| crystal | space group | case | method | remark | result | measured |
|---|---|---|---|---|---|---|
| rutile SnO2 | P42/mnm | - | PBE | doubtful | total (electronic + ionic) dielectric constant 12.8 | static permittivity 9 (ceramic) |
| B1 AlN | - | - | PBE0@PBE | - | calculated smallest direct gap 7.820 eV | AlN (F-43m): smallest direct gap 5.93 eV (film, spectroscopic ellipsometry) |
| wurtzite GaN | P63mc | +3% biaxial strain in the (0001) plane | LDA | - | atomic volume 11.7 Å³ per atom | unstrained GaN (P63mc): volume 11.52 Å³/atom (diffraction) |
| TaAgO₃ | R3̄c | +4.5% [11̄00] uniaxial strain | LDA | - | calculated energy gap 1.59 eV | - |
| Hf₂ScKO₆ | P4/mmm | - | SevenNet-l3i5 (machine-learned potential) | - | formation enthalpy -2.97 eV/atom | - |
| TaC | P3m1 | - | PBEsol | - | unit-cell parameter a 3.399 Å; c lattice constant 27.42 Å; density 11.68 g cm⁻³; mean nearest-neighbour (NN) spacing 2.067 Å; shortest Ta–X distance (X any atom) 2.053 Å | TaC (NaCl type, Fm-3m): density 14.53 g/cm³ (theoretical (from lattice)) |
| Sr3Zr2PbO9 | P4/mmm | - | mBJ | - | me* 0.38 m_0 | - |
| CoAgYF₆ | P321 | - | r2SCAN | - | highest spin magnetic moment among all atomic sites 2.780 Bohr magnetons | - |
| Ti₃ZrO₈ | Pm | -2% [100] uniaxial strain | PBEsol | - | atomic volume 17.2 Å³ per atom | - |
| wurtzite BAs | P6₃mc | (0001)-plane biaxial strain: +2.4% | HSE06@PBE | - | calculated energy gap 1.65 eV | unstrained BAs (zincblende, F-43m): band gap 1.82 eV |
| HfTiCu2Ge2 | I4mm | +3.6% biaxial strain in the (110) plane | PBEsol | - | (110) out-of-plane strain -1.224 % | - |
| Hg2Zn4Se3Te3 | P3m1 | +2.25% shear strain between [11-20] and [0001] | Stillinger-Weber (force field) | without LO-TO splitting | highest Γ-point phonon frequency 313 1/cm | - |